luzonite AlGa3As4 (P-43m)
functional: MACE-MPA-0 (machine-learned potential)
volume: 24 Å³ per atom

(111)-oriented cubic In surface (Im-3m), 9.7 Å thick film
functional: PBEsol
work function: 4.0 eV
measured: In (I4/mmm): work function = 4.09 eV (polycrystal, photoelectric effect)

tetragonal TiNbN2 (I41/amd), neutral vacant nitrogen site, periodic cell with 32 atoms
functional: PBEsol
density of states within about 0.4 eV of the Fermi level: 0.456 states/eV per atom

rhombohedral GaAlO3 (R3c), substitutional germanium impurity at the gallium site, 1 out of 8
functional: PBEsol
lattice constant a: 4.912 Å
lattice constant c: 13.23 Å
mean distance from the doped site to its 6 nearest neighbours: 2.073 Å
change in volume per atom: 1.066 %

trigonal HfSSe (P3m1), substitutional bromine impurity at the sulfur site, 1 out of 9
functional: PBE+D3(BJ)
remark: doubtful
net spin moment of the cell: 0.020 μB
largest spin moment on one atom: 0.001 μB

hcp Cu
functional: PBEsol
volume: 11 Å³ per atom
measured: Cu (Fm-3m): volume = 11.81 Å³/atom (diffraction)

NbWC (P3m1), Fe substituting for W, 1 in 9
functional: SevenNet-0 (machine-learned potential)
substitution energy: 1.0 eV

Pb3S2Se (P-3m1), (11-20) surface, 4.2 Å film
functional: PBEsol
electron affinity: 3.2 eV

trigonal WNbS2Se2 (P3m1), neutral antisite selenium on the sulfur sublattice (next to 3 Nb), 24-atom supercell, referenced to the pure elements
functional: PET-MAD-S 1.6 (machine-learned potential)
remark: doubtful: it includes the strain energy of another functional's geometry
defect formation energy: 0.5 eV

(11-20)-oriented δ-AuSn surface, 6.5 Å thick film
functional: PBE
density of states within about 0.2 eV of the Fermi level: 0.684 states/eV per atom

trigonal Pt4Te7S (P3m1)
functional: r2SCAN+D3(BJ)
density: 9.796 g/cm³
mean distance to the nearest neighbour: 2.617 Å
lattice constant a: 7.957 Å
lattice constant c: 5.273 Å
mean distance from S to its 3 nearest neighbours: 2.488 Å
mean distance from Te to its 3 nearest neighbours: 2.689 Å

InAl5N6 (P3m1), Si substituting for Al (site 3 of 5), 1 in 20
functional: PBEsol
lattice constant a: 3.167 Å
lattice constant c: 15.50 Å
mean distance from the doped site to its 4 nearest neighbours: 1.805 Å
change in volume per atom: -0.183 %

B4P3N, sheet
functional: HSE06
electron affinity: 3.5 eV

(11-20)-oriented CuPt-ordered InAlP2 surface (R3m), 6.0 Å thick film
functional: CHGNet 0.3.0 (machine-learned potential)
surface energy: 0.4 J/m²

LiAgF2 (Pmn21), (100) surface, 4.7 Å film
functional: rSCAN
calculated band gap: 2.2 eV

monoclinic Ge3Si5 (Cm), neutral vacant silicon site (site 4 of 5), in the germanium-rich limit, using a cell of 32 atoms
functional: PBE
defect formation energy: 2.9 eV

WMoSe2Te2 (Pmn21)
functional: PBE+D3(BJ)
energy of formation: -0.3 eV per atom

trigonal SnPtSSe3 (P3m1), neutral interstitial copper atom, periodic cell with 24 atoms
functional: PBE+D3(BJ)
density of states within about 0.4 eV of the Fermi level: 0.240 states/eV per atom

trigonal Al3N2P (P3m1), substitutional scandium impurity at the aluminum site (site 3 of 6), 1 out of 18
functional: PBE
substitution energy: -1.3 eV

(100)-oriented orthorhombic ScTaB2 surface (Pmn21), 4.7 Å thick film
functional: PBE
calculated band gap: 0.0 eV

monoclinic InSbSe3 (C2/m), 2D form, 1 ML
functional: HSE06
work function: 5.6 eV

(110)-oriented tetragonal Na3Cl2Br surface (I4/mmm), 8.6 Å thick film
functional: r2SCAN
surface energy: 0.2 J/m²

orthorhombic Rb2K2AlGa3H16 (Fmmm)
functional: PBEsol
hole mass (harmonic mean over directions): 0.376 m_e

rhombohedral GaAl4PSb4 (R3m)
functional: PBE
calculated smallest direct gap: 0.204 eV